Crystal; Space group; Theory; Volume per atom [Å³/atom]; lab value
triclinic NaLiHgGe; P-1; r2SCAN+rVV10; 24.3; -
tetragonal Ta2WSi; P4_2/nbc; DFT (r2SCAN); 16.1; -
rhombohedral NbAl2C3; R-3m; r2SCAN+rVV10; 11.2; -
AlB3N4; P-43m; DFT (r2SCAN); 7.0; -
trigonal AlMo5O9; P-3; r2SCAN+U; 11.4; -
CaFe8As24; Pm-3; DFT (r2SCAN); 17.4; -
monoclinic Sc2V3Sb4; P2_1/m; r2SCAN+rVV10; 21.4; -
monoclinic NiFe2O4; C2/m; r2SCAN+U; 10.3; -
tetragonal Mn2Au; I4/mmm; OFR2; 14.7; volume = 15.76 Å³/atom (diffraction)
orthorhombic NbCr2C2; Cmcm; DFT (r2SCAN); 11.0; -
hexagonal Fe3Rh7O15; P6_3/mcm; r2SCAN+U; 11.1; -
Ca5MgFe4(CO2)2(CO3)12; P-1; DFT (r2SCAN); 11.7; -
Ac2FeAlO6; R32; r2SCAN+U; 12.1; -
trigonal Te2S3; P3_221; DFT (r2SCAN); 30.4; -
Ti3CrC; P4/nmm; DFT (r2SCAN); 13.6; -
SrSnC; Cmce; DFT (r2SCAN); 25.9; -
rhombohedral KScO2; R-3m; DFT (r2SCAN); 13.7; -
orthorhombic SrCaSc2O5; Cmcm; DFT (r2SCAN); 12.9; -
monoclinic Ir2OS3; Cm; r2SCAN+rVV10; 15.6; -
tetragonal Ta2OsIr; P4/mmm; DFT (PBEsol); 15.7; -
monoclinic Sc8O7; P2/c; DFT (r2SCAN); 11.8; -
triclinic RbNaCoMnSe3; P-1; DFT (r2SCAN); 26.5; -
tetragonal Mn2Au2Te; P4/nmm; r2SCAN+rVV10; 21.6; -
tetragonal K3Li2Ti2F11; P4mm; r2SCAN+U; 12.8; -